First-principles data

TiO2 in P3121 by DFT (LDA) → average volume per atom 19.1 A^3/atom; vs experiment: TiO2 (P42/mnm): volume 10.39 Å³/atom (diffraction)
Co5PdNi4 in P3m1, ε_biax = -2.25% in the (0001) plane, all other strains zero by SevenNet-0 (machine-learned potential) → strain energy 16.91 meV atom⁻¹, direction-averaged in-plane stress σ_ip (positive for tension) -10.72 GPa
Zr4VCr2N7 in C2/m, in the unit cell of Nb4VCr2N7 by DFT (PBEsol) → mean NN distance 2.075 Å, average nearest-neighbor distance at the 6-coordinate Zr site 2.158 Å
rock-salt lead monosulfide, at p = 2 GPa by DFT (PBEsol) → unit cell dimension a 5.841 Å, density 7.976 g cm⁻³, mean NN distance 2.920 Å, shortest Pb–X distance (X in the first shell) 2.920 Å, longest Pb bond length in the first coordination shell 2.920 Å, ΔV/V -3.085 %; vs experiment: PbS (Fm-3m) at ambient pressure: density 7.61 g/cm³ (298 K); PbS (halite, Fm-3m) at ambient pressure: a = 5.936 Å (298 K)
In4TeSeS2 in P3m1 by r2SCAN+D4 → m_h* (harmonic average over directions) 0.327 m0
Al2AsSb in R3m by PET-OMAD-S (machine-learned potential) → average volume per atom 25.9 A^3/atom
HfSiC2 in P3m1, 38% unlike-species pairs, P3m1 ordering by DFT (PBEsol) → computed bandgap 0.65 eV
HfSn2S5Se, freestanding sheet, strained -1.5% along both in-plane axes by HSE06@PBE (remark: doubtful) → E_vac − E_VBM 6.75 eV
CaMgH4 in P4/mmm by PET-MAD-S 1.6 (machine-learned potential) → lowest zone-center optical phonon frequency (negative if imaginary) 163.9 1/cm
In4Sb3As in P3m1 by DFT (PBE) → ΔH_f -0.13 eV/atom
WP2 (tungsten diphosphide) in C2/m, uniaxially strained by +2.4% along [001] by PET-MAD-S 1.6 (machine-learned potential) → average volume per atom 14.9 A^3/atom; vs experiment: unstrained WP2 (C2/m): volume 14.60 Å³/atom (diffraction)
MnZnO2 in P1 by DFT (PBE) → maximum atom-resolved spin moment 3.775 Bohr magnetons